C16H4F6N2S2 [P-1] by rVV10 → theoretical Eg 2.16 eV
PtAgCuAl [Pmmm], +1.6% biaxial strain in the (001) plane, other dimensions held by LDA → D(E) averaged from about 0.2 eV below to about 0.2 eV above EF 0.369 states/eV per atom, average band velocity magnitude at EF 7.152 10⁵ m/s, strain energy Es 9.044 meV per atom, average of the two in-plane principal stresses (tension taken as positive) 6.200 GPa
BaSrScSbO6 [R3], in the BaSrScBiO6 lattice by LAK (remark: doubtful) → harmonic mean of the directional hole effective masses 1.429 m₀
Ru2AgCu5 [P3m1] by PET-OMat-S (machine-learned potential) → V/N 13.2 Å³/atom
ZrTiV3Ir [R3m] by GGA-PBEsol → D(E) averaged from about 0.2 eV below to about 0.2 eV above EF 0.614 states/eV per atom
CuGaS2 [Ima2] by SevenNet-0 (machine-learned potential) → B0 67 GPa; vs lab value: CuGaS2 (I-42d): bulk modulus = 97 GPa
NiAg4Al5 [P3m1], (0001) in-plane biaxial strain of -3% by EAM (force field) (remark: doubtful: it relaxed to a cell whose proportions differ from the given one's by over 8%) → V/N 15.8 Å³/atom
Ag3BiSe4 [Pmn2_1] by GGA-PBEsol → D(E) averaged from about 0.4 eV below to about 0.4 eV above EF 0.624 states/eV per atom, E − E(Pc) -10.41 meV per atom
Cu2SnTe3 [Cm], Cm order by r²SCAN → ρ_calc 6.041 g/cc, mean nearest-neighbour distance 2.604 Å, cell length a 7.485 Å, b-axis length 12.98 Å, unit-cell edge length c 7.527 Å, conventional unit-cell parameter β 109.1 °; vs lab value: Cu2SnTe3 (cubic, F-43m): density = 6.28 g/cm³ (calculated from X-ray cell)
pyrite-type TiO2 by WC → me* 0.77 m₀; vs lab value: TiO2 (anatase, I41/amd): electron mass = 1 m_e (smallest effective mass, slightly oxygen-deficient)
MgIn2Se4 [I-4] by LAK → formation energy per atom -0.95 eV/atom
C16H4F6As2S2 [P-1] by r²SCAN+D3(BJ) → formation energy per atom -0.32 eV/atom
RuPtNiAl [F-43m] by r²SCAN → V/N 13.5 Å³/atom
Ti2SnPtS8 [P2/m], (001) in-plane biaxial strain of +1% by rev-vdW-DF2 → D(E) averaged from about 0.4 eV below to about 0.4 eV above EF 0.249 states/eV per atom, strain energy Es 1.523 meV per atom, average of the two in-plane principal stresses (tension taken as positive) 1.356 GPa
TaNb2Mo3 [P2/m] by rMS-RPBEl → D(E) averaged from about 0.2 eV below to about 0.2 eV above EF 0.648 states/eV per atom
spinel ZnGa2O4 [Fd-3m], (001) in-plane biaxial strain of +0.5% by r²SCAN → strain energy Es 0.363 meV per atom, average of the two in-plane principal stresses (tension taken as positive) 1.222 GPa
RuSi [P63/mmc] by GGA-PBEsol → D(E) averaged from about 0.2 eV below to about 0.2 eV above EF 0.554 states/eV per atom, E − E(P4/nmm) 93.36 meV per atom
La4ZnAg2Ga [R3m], R3m configuration, 75% heteroatomic pairs by r²SCAN → D(E) averaged from about 0.4 eV below to about 0.4 eV above EF 0.951 states/eV per atom, energy per atom referenced to the R-3m-ordered phase with 100% unlike pairs -3.463 meV per atom
SrNb2Se6 [P-31m] by HSE06 → formation energy per atom -1.03 eV/atom
Ta7Mo [P4/mmm], (001) in-plane biaxial strain of +2% by SevenNet-0 (machine-learned potential) → strain energy Es 5.741 meV per atom, average of the two in-plane principal stresses (tension taken as positive) 2.471 GPa
Mg6MnAs2 [P-62m], +1.5% [0001] uniaxial strain by TPSS → magnetic moment per atom 0.43 μB per atom
RuCo2NiRhAl5 [Amm2] by GGA-PBEsol → D(E) averaged from about 0.2 eV below to about 0.2 eV above EF 0.372 states/eV per atom, spin polarization ratio near the Fermi energy 6.27 %, largest atomic spin magnetic moment 0.145 μ_B
V3Mn4Ga [Pmmm] by GGA-PBEsol → theoretical Eg 0.00 eV
Bi2O2S [Pnnm], pressure: 6 GPa by RS-DDH → theoretical Eg 1.32 eV